{"formula": "ordered InGa0.5Al0.5Se3", "sg": "Cm", "case": "freestanding sheet, 2-layer", "xc": "HSE06@PBE", "remark": "doubtful", "electron affinity (EA) [eV]": 3.96}
{"formula": "ordered Al0.75Ga0.25P0.5As0.5", "sg": "Pm", "xc": "DFT (LDA)", "mixing energy relative to Al2PAs and Ga2PAs in the Pmc21 structure [meV atom⁻¹]": 1.385}
{"formula": "ordered Ga0.75Al0.25P0.5As0.5", "sg": "P3m1", "case": "neutral gallium vacancy defect (site 3 of 3), 32 atoms per supercell, pure elements as reference", "xc": "SevenNet-l3i5+D3(BJ) (machine-learned potential)", "ΔEf [eV]": 2.87}
{"formula": "W2MoS6", "case": "neutral molybdenum on the sulfur site (next to 2 Mo and 1 W) in a sheet, 27 atoms/cell", "xc": "DFT (PBEsol)", "remark": "doubtful", "max. atomic spin moment ms [μ_B]": 1.387}
{"formula": "Cr3Si-type triniobium aluminide", "xc": "DFT (PBEsol)", "mean atomic volume [Å3/atom]": 17.0}
{"formula": "orthorhombic germanium(II) sulfide", "sg": "Pnma", "case": "freestanding sheet, 1-layer", "xc": "HSE06@PBE", "theoretical band gap [eV]": 2.24, "experiment": "GeS (Pnma): band gap = 1.6 eV (nanostructure, 60 layers, absorption edge)"}
{"formula": "WSeTe", "sg": "Pm", "case": "freestanding sheet, 1-layer", "xc": "PET-OMat-S+D3(BJ) (machine-learned potential)", "cleavage energy [J/m^2]": 0.57}
{"formula": "ZrPtS2Se2", "sg": "P3m1", "xc": "DFT (LDA)", "electronic DOS in a window of about ±0.4 eV centered on the Fermi energy [states/eV per atom]": 0.125}
{"formula": "Si4GeC", "sg": "Pm", "case": "gallium replacing silicon (site 7 of 8), substituted fraction x = 1/24", "xc": "DFT (PBE)", "remark": "doubtful", "electronic DOS in a window of about ±0.4 eV centered on the Fermi energy [states/eV per atom]": 0.175}
{"formula": "SrLaCuO4", "sg": "I4mm", "case": "neutral La vacancy, 35-atom cell, from the pure elements", "xc": "DFT (PBEsol)", "ΔEf [eV]": 10.23}
{"formula": "SnZrS2Se2", "case": "freestanding sheet", "xc": "DFT (LDA)", "remark": "doubtful", "electronic DOS in a window of about ±0.4 eV centered on the Fermi energy [states/eV per atom]": 0.184}
{"formula": "alpha-ThSi2-type lanthanum disilicide", "sg": "I41/amd", "case": "hafnium replacing lanthanum, substituted fraction x = 1/10", "xc": "PET-OMat-S (machine-learned potential)", "substitution energy E_sub [eV]": 1.99}